Calculated properties

Within r2SCAN+rVV10, monoclinic In4Al2S9 (P21) is found to have a calculated band gap of 2.21 eV.

Within r2SCAN, MgSc2Se4 (P6122) is found to have a calculated band gap of 1.32 eV. In the lab, MgSc2Se4 (Fd-3m) shows a band gap of 2.3 eV (powder, optical absorption).

tetragonal SrHfN2 (P4/nmm) was studied in HSE06, where its calculated band gap equals 2.60 eV.

4H-InN (P63mc) (start: HSE06) was studied in GW (G0W0@HSE06), where its calculated band gap equals 0.77 eV. Experiment gives InN (wurtzite, P63mc) a band gap of 0.7 eV (298 K, approximate).

CuInZrS3 (Cmcm) was studied in HSE06, where its calculated band gap equals 0.94 eV.

cubic Cu3In5Sb2S6 (I-43m) was studied in HSE06, where its calculated band gap equals 0.97 eV.

Within HSE06, tetragonal LiBaPdAlS4 (I-4) is found to have a calculated band gap of 1.49 eV.

trigonal WO3 (P-3c1) was studied in HSE06, where its calculated band gap equals 3.21 eV. In experiments on WO3 (phase not stated), the band gap is 2.7 eV (indirect, approximate).

orthorhombic Os2B3 (Imm2) was studied in r2SCAN, where its calculated band gap equals 0.00 eV.

orthorhombic Y3AlO6 (Pnma) was studied in HSE06, where its calculated band gap equals 5.87 eV.

rhombohedral TlRhGeSeS3 (R-3) was studied in HSE06, where its calculated band gap equals 1.53 eV.

Within HSE06, orthorhombic Zr2N2Se (Immm) is found to have a calculated band gap of 2.46 eV.

tetragonal CaAg4PbBi2Cr16O56 (I4) was studied in HSE06, where its calculated band gap equals 1.67 eV.

Within r2SCAN, Li3Ga2N3 (P3m1) is found to have a calculated band gap of 1.87 eV.

orthorhombic K6Ir2O9 (Pmmn) was studied in r2SCAN, where its calculated band gap equals 0.65 eV.

La3Ni6Zn5 (Immm) was studied in r2SCAN, where its calculated band gap equals 0.00 eV.

orthorhombic CsAg2VS4 (Ama2) was studied in r2SCAN+rVV10, where its calculated band gap equals 1.13 eV.

triclinic Cs2CuAlCl6 (P-1) was studied in HSE06, where its calculated band gap equals 4.77 eV.

ZrW2O8 (P213) was studied in HSE06, where its calculated band gap equals 5.26 eV. As measured, it has an optical gap of 4.0 eV (at an unstated temperature).

Within HSE06, hexagonal WMoN4H4 (P-6m2) is found to have a calculated band gap of 2.09 eV.

rhombohedral Sc2PdSb2 (R3m) was studied in r2SCAN+rVV10, where its calculated band gap equals 0.00 eV.

Within HSE06, tetragonal CsMgTeBr (P-42m) is found to have a calculated band gap of 3.41 eV.

trigonal Cs27Ga11Te10 (P3) was studied in HSE06, where its calculated band gap equals 0.36 eV.

monoclinic Cs2SrCaI6 (P21/c) was studied in r2SCAN, where its calculated band gap equals 4.68 eV.